Calculated properties

## I4Li2Mg in Cmmm
HSE results
enthalpy of formation: -1.34 eV per atom

## Ti2Ir2In in P4/mbm
r²SCAN results
enthalpy of formation: -0.77 eV per atom

## InTmZn in P6_3/mmc
optPBE-vdW results
remark: doubtful: it includes the strain energy of another functional's geometry
enthalpy of formation: -0.37 eV per atom

## zinc-blende BP in F-43m
GGA-PBEsol results
enthalpy of formation: -0.44 eV per atom
observed: formation enthalpy = -115.5 kJ/mol (298 K, fluorine combustion calorimetry)

## Ga2Ti3 in P4/mbm
PET-OMAD-S (machine-learned potential) results
enthalpy of formation: -0.45 eV per atom

## Ni2Sc2Zn in Immm
DFT-LDA results
remark: doubtful: it includes the strain energy of another functional's geometry
enthalpy of formation: -0.51 eV per atom

## Sc4ZrN in C2/c
GGA-PBEsol results
enthalpy of formation: -0.64 eV per atom

## Cl6CuNi in R-3
GGA-PBEsol results
enthalpy of formation: -0.40 eV per atom

## Pb8S5SeTe2 in P2/m
HSE results
enthalpy of formation: -0.51 eV per atom

## CoCu2Ni4 in C2/m
GGA-PBEsol results
enthalpy of formation: 0.04 eV per atom

## PbS3Se2Zn4 in I-4m2
PET-MAD-S 1.6 (machine-learned potential) results
enthalpy of formation: -0.81 eV per atom

## Si4Sn in Imm2
GGA-PBEsol results
enthalpy of formation: 0.09 eV per atom

## Cu2HgSnTe4 in I-42m
PBEsol+D3(BJ) results
remark: doubtful: it includes the strain energy of another functional's geometry
enthalpy of formation: -0.03 eV per atom

## SnTe2Zn in P6_3mc
r2SCAN+rVV10 results
enthalpy of formation: -0.28 eV per atom

## B6Lu2Mg in P6_3/mmc
r²SCAN results
enthalpy of formation: -0.55 eV per atom

## Cd3MgSe2Te2 in P3m1
PET-OMat-S (machine-learned potential) results
enthalpy of formation: -0.64 eV per atom

## Ca2CdCo3 in R-3m
GGA-PBEsol results
enthalpy of formation: 0.12 eV per atom

## CaPdInGe in R3m
PET-MAD-S 1.6 (machine-learned potential) results
enthalpy of formation: -0.53 eV per atom

## Br3H in P2_1/m
r2SCAN+D3(BJ) results
enthalpy of formation: -0.30 eV per atom

## AsNNbTa in Cm
r²SCAN results
enthalpy of formation: -0.76 eV per atom

## C6CrSi4Zr in Pmm2
MACE-MPA-0 (machine-learned potential) results
enthalpy of formation: -0.06 eV per atom

## LiBSe2 in I-42d
PET-OMat-S (machine-learned potential) results
enthalpy of formation: -0.56 eV per atom

## Mn3W5 in I4/mmm
MACE-MPA-0 (machine-learned potential) results
enthalpy of formation: 0.12 eV per atom

## 1T-HfSe2 in P-3m1
rev-vdW-DF2 results
enthalpy of formation: -1.35 eV per atom

## AsSb2Te in C2/m
HSE results
remark: doubtful: it includes the strain energy of another functional's geometry
enthalpy of formation: 0.11 eV per atom

## AsCoPd in Pnma
GGA-PBEsol results
enthalpy of formation: -0.37 eV per atom

## Hg2MgSTe2 in Cm
r²SCAN results
enthalpy of formation: -0.52 eV per atom

## ZrSn3Se8 in P-3m1
r²SCAN results
remark: doubtful: it includes the strain energy of another functional's geometry
enthalpy of formation: -0.67 eV per atom

## CuAu2Sb in Pmmm
r²SCAN results
enthalpy of formation: 0.16 eV per atom

## HfIn4Ir5 in P4/mmm
PET-OMat-S (machine-learned potential) results
enthalpy of formation: -0.27 eV per atom

## SiTa in I-4m2
r²SCAN results
enthalpy of formation: 0.17 eV per atom

## BaC2 in C2/c
SCAN results
remark: doubtful: it includes the strain energy of another functional's geometry
enthalpy of formation: -0.14 eV per atom
observed: BaC2 (I4/mmm): formation enthalpy = -18 kcal/mol (298 K)